First-principles data

Within r²SCAN, Zr3Ti2Mn3 [C2, #5] is found to have a calculated band gap of 0.00 eV. Within DD-r2SCANH, xenotime-type ScPO4 is found to have a calculated band gap of 8.23 eV. Measurements on it find a band gap of 7.2 eV. Within r²SCAN, TaRh [P4/mmm, #123] is found to have a calculated band gap of 0.00 eV. Experiment gives TaRh (phase not stated) a band gap of 0 eV (a metal, no gap). Within r2SCAN+rVV10, SbB3O6 [C2] is found to have a calculated band gap of 4.34 eV. Within HSE06, KCuMnS2 [I-4m2, #119] is found to have a calculated band gap of 2.95 eV. Within r2SCAN+rVV10, CsCl-type SrTe is found to have a calculated band gap of 0.84 eV. Experiment gives SrTe (Fm-3m) a smallest direct gap of 3.6 eV (optical spectroscopy). Within r2SCAN+rVV10, Sn3Bi2 [R-3m, #166] is found to have a calculated band gap of 0.00 eV. Within HSE06, CuNiF7 [C2/c, #15] is found to have a calculated band gap of 1.81 eV. rock-salt NbC (spin-restricted) was studied in r²SCAN, where its calculated band gap equals 0.00 eV. As measured, NbC (NaCl type, Fm-3m) has a band gap of 0 eV (a metal, no gap). AgV2O5 [P2_1/c, #14] was studied in r2SCAN+U, where its calculated band gap equals 1.38 eV. Within r²SCAN, Mn2Si3O8 [P-4, #81] is found to have a calculated band gap of 1.36 eV. WO3 [P-42_1c, #114] was studied in r2SCAN+rVV10, where its calculated band gap equals 1.98 eV. Experiment gives WO3 (P21/c) a band gap of 2.75 eV (crystalline). Within PBEsol, ScZr4Ti3Fe16 [P-43m, #215] is found to have a calculated band gap of 0.00 eV. Within GW (G0W0@HSE06), TlAgF4 [C2/c, #15] is found to have a calculated band gap of 2.78 eV. Within HSE06, Co2Si3O8 [I2_12_12_1, #24] is found to have a calculated band gap of 3.99 eV. Within r2SCAN+U, Fe7V3O16 [P1] is found to have a calculated band gap of 0.34 eV. Within r2SCAN+rVV10, Bi2Se3 [P2_1/c, #14] is found to have a calculated band gap of 0.96 eV. Experimentally, Bi2Se3 (phase not stated) has a band gap of 0.3 eV (approximate value). Within HSE06 with spin-orbit coupling, Cs5Ag5ZnAs4 [P2/m] is found to have a calculated band gap of 2.01 eV. Li5AlSe4 [P-42m, #111] was studied in HSE06, where its calculated band gap equals 3.21 eV. As measured, Li5AlSe4 (monoclinic Li5GaS4-type, P21/m) has a band gap of 3.65 eV (powder, diffuse reflectance spectroscopy). Within r2SCAN+rVV10, In3Ga2Sb5 [I-4m2, #119] (remark: without spin-orbit coupling) is found to have a calculated band gap of 0.13 eV. Within DD-r2SCANH with spin-orbit coupling, LiBaCuGeSe4 [I-4, #82] is found to have a calculated band gap of 1.93 eV. Within r2SCAN+U, CoMn2O5 [Cc] is found to have a calculated band gap of 0.73 eV. K2LiCrH6 [P-3m1] was studied in HSE06, where its calculated band gap equals 4.76 eV. Ba5CuC2O2 [Immm, #71] was studied in r²SCAN, where its calculated band gap equals 0.00 eV.